W2MoGe2Si4 [Cm] by r2SCAN+rVV10 => mean density of states in a window of roughly ±0.2 eV centred on E$_{F}$ 0.092 states/eV per atom
trigonal AsIn$_{3}$Sb$_{2}$ [P3m1] by PET-OMAD-S (machine-learned potential) => E$_{form}$ -0.09 eV/atom
cubic Co$_{2}$P [Fm-3m], on the lattice of Ir2P by optB86b-vdW => magnetic moment 0.00 Bohr magnetons per atom
monoclinic O$_{4}$TiZr [P2$_{1}$] by r2SCAN => cell volume per atom 10.7 Å^3/atom
trigonal CoPdPt [P3m1], on the lattice of FeCoPd by PBE => theoretical E$_{gap}$ 0.00 eV
rhombohedral Ge$_{3}$Ru$_{4}$Sn [R3], +2.4% biaxial strain in the (0001) plane, other dimensions held by r2SCAN+rVV10 (remark: doubtful: the gap is so narrow that the bands may be crossed or inverted) => theoretical direct gap E$_{g}$,dir 0.182 eV
cubic In$_{2}$O [Pn-3m] by PBE => mean density of states in a window of roughly ±0.2 eV centred on E$_{F}$ 0.578 states/eV per atom
L21 MnNi$_{2}$Sn, +0.8% biaxial strain in the (111) plane by PBEsol => magnetic moment 0.99 Bohr magnetons per atom; vs expt.: unstrained MnNi2Sn (Fm-3m): saturation moment per atom = 1.012 μB (saturation magnetisation)
hexagonal PZnZr [P-62m], +2.4% uniaxial strain along [0001] by PBEsol => mean density of states in a window of roughly ±0.2 eV centred on E$_{F}$ 0.542 states/eV per atom, strain energy 3.760 meV per atom, uniaxial tensile stress (negative in compression) 2.831 GPa
monoclinic Li$_{2}$S$_{4}$ScTa [P2/m] by PET-OMAD-S (machine-learned potential) => E$_{form}$ -1.48 eV/atom
trigonal Mo$_{3}$S$_{3}$Se$_{5}$W [P3m1], +1.5% biaxial strain in the (0001) plane by PBE+D3(BJ) (remark: doubtful) => electron band mass 0.71 m_0
rocksalt CdSe, +3.6% uniaxial strain along [111], other dimensions held by LDA (VWN) => theoretical E$_{gap}$ 0.00 eV; vs expt.: unstrained CdSe (hexagonal, P63mc): band gap = 1.8 eV
orthorhombic Mg$_{3}$S$_{2}$Se [Immm] by PBEsol (remark: doubtful) => electron band mass 0.32 m_0
γ-AlTi [P4/mmm], +2% uniaxial strain along [100], other dimensions held by revTPSS => mean density of states in a window of roughly ±0.2 eV centred on E$_{F}$ 0.873 states/eV per atom, avg. Fermi velocity v$_{F}$ 3.779 10⁵ m/s, strain energy 3.385 meV per atom, uniaxial tensile stress (negative in compression) 4.179 GPa
hexagonal Ge$_{3}$Ni$_{6}$Si$_{3}$Ta [P-6m2] by PET-OMat-S (machine-learned potential) => E$_{form}$ -0.32 eV/atom
rocksalt CZr by WC => mean density of states in a window of roughly ±0.2 eV centred on E$_{F}$ 0.153 states/eV per atom, avg. Fermi velocity v$_{F}$ 5.568 10⁵ m/s